Computed values

formula & space group & system & functional & theoretical E_gap [eV] & experiment \\
\hline
MoWSeS₃ & #8 & - & rVV10 & 0.80 & - \\
indium monoantimonide-IV & #63 & uniaxial [001] strain of +2.4% & HSE06 & 0.00 & unstrained InSb (F-43m): band gap 0.16 eV \\
Sc2InGaN4 & Cm & - & GW (G₀W₀@HSE06) & 2.69 & - \\
Cd₅SeTe₄ & #119 & - & HISS & 1.75 & Cd5SeTe4 (alloy, F-43m): band gap 1.43 eV (photoluminescence) \\
Ga4Al3N3Sb4 & R3m & - & GGA-PBEsol & 0.00 & - \\
Pb₄Cd₂S₃Se₃ & #12 & - & r²SCAN & 0.86 & - \\
MgCd2ZnS4 & Pm & - & RS-DDH & 3.19 & - \\
LaHfCu₂ & #123 & - & HSE06 & 0.00 & - \\